Simulation summary

At the HSE06 level, tetragonal Ba2 Ge1 O6 Zr1 (P4/mmm, No. 123) (keeping the Ba₂ZrSnO₆ lattice) shows a theoretical lowest direct band-gap energy E_dir of 3.039 eV.
According to HSE06, MgBe2SeS2 (Cc) has a theoretical lowest direct band-gap energy E_dir of 3.954 eV.
Experimentally, SrZnO2 (Pnma) has a band gap of 3.95 eV (nanostructure, optical absorption edge). According to HSE06, SrZnO2 (P3121) (on the lattice of BaZnO2) has a theoretical lowest direct band-gap energy E_dir of 3.452 eV.
According to r2SCAN, cubic ordered Ba₀.₅Ca₀.₅GeO₃ (Fm3̄m, No. 225) (keeping the BaSrGe₂O₆ lattice) has a theoretical lowest direct band-gap energy E_dir of 0.375 eV.
At the ωB97X level, K2NiF4-type dicalcium silicate (I4/mmm, No. 139) (under biaxial strain of +3% in the (100) plane, other dimensions fixed) shows a theoretical lowest direct band-gap energy E_dir of 11.88 eV.
According to DD-r2SCANH, triclinic B1 F4 H3 O1 (P1̄, No. 2) (P = 6 GPa) has a theoretical lowest direct band-gap energy E_dir of 15.12 eV.
At the r2SCANh+SOC level, InAl3P2Sb2 (P-4m2) shows a theoretical lowest direct band-gap energy E_dir of 1.717 eV.
Experiment gives unstrained Ba3Lu4O9 (R3) a band gap of 5.64 eV (powder, diffuse reflectance). According to HSE06, Ba3Lu4O9 (R32) (-2% biaxial strain in the (0001) plane) has a theoretical lowest direct band-gap energy E_dir of 4.797 eV.
According to GW (G₀W₀@HSE06), rhombohedral Al1 Cd1 Sb1 Se1 (R3m, No. 160) (-3% (0001) biaxial strain) has a theoretical lowest direct band-gap energy E_dir of 1.477 eV.
At the r2SCANh level, cubic F6 In1 Ta1 (Fm3̄m, No. 225) shows a theoretical lowest direct band-gap energy E_dir of 4.890 eV.
According to ωB97X, Cd4PbSTe4 (R3m) (on the lattice of Cd4HgSTe4) (remark: doubtful: the k-mesh, or the interpolation on it, may be too coarse) has a theoretical lowest direct band-gap energy E_dir of 7.108 eV.
According to r2SCAN, orthorhombic Cd1 S2 Te1 Zn2 (Imm2, No. 44) has a theoretical lowest direct band-gap energy E_dir of 1.157 eV.